{"compound": "Bi2 Na1 O6 Sc1", "space_group": "R3", "system": "biaxial ε∥ = +1.5%, (0001) plane", "method": "DFT (PBEsol)", "ΔE vs. the undeformed cell [meV per atom]": 4.143, "avg. in-plane stress (+ = tension) [GPa]": 3.141}
{"compound": "Hf4 Rh1 Zn1", "space_group": "P4/mmm", "method": "TPSS", "near-Fermi-level density of states (DOS, window half-width ≈ 0.2 eV) [states/eV per atom]": 0.631}
{"compound": "Al8 As3 P4 Sb1", "space_group": "P3m1", "method": "r2SCAN-L", "theoretical minimum direct band gap [eV]": 0.820}
{"compound": "HfGa5", "space_group": "Cmmm", "method": "vdW-DF3-opt2", "near-Fermi-level density of states (DOS, window half-width ≈ 0.2 eV) [states/eV per atom]": 0.467}
{"compound": "Cs2K2ZnAs2", "space_group": "R-3m", "method": "SOGGA", "mean atomic volume [Å³ per atom]": 39.2}
{"compound": "ε-FeSi-type nickel monosilicide", "system": "biaxial ε∥ = -3%, (001) plane", "method": "DFT (PBEsol)", "remark": "without LO-TO splitting", "highest-frequency Γ mode without LO–TO splitting [cm-1]": 401, "experiment": "NiSi (Pnma): highest zone-centre phonon = 398 cm⁻¹ (film, Raman scattering at room temperature)"}
{"compound": "Ba1 Co2 N2 Pd2 Sr3", "space_group": "Fmmm", "system": "biaxial ε∥ = +1%, (010) plane", "method": "r2SCAN+SOC", "near-Fermi-level density of states (DOS, window half-width ≈ 0.2 eV) [states/eV per atom]": 0.411, "ΔE vs. the undeformed cell [meV per atom]": 2.530, "avg. in-plane stress (+ = tension) [GPa]": 1.931}
{"compound": "S1 Se3 Sn1 Ta1", "space_group": "P3m1", "method": "DFT (PBEsol)", "near-Fermi-level density of states (DOS, window half-width ≈ 0.2 eV) [states/eV per atom]": 0.596}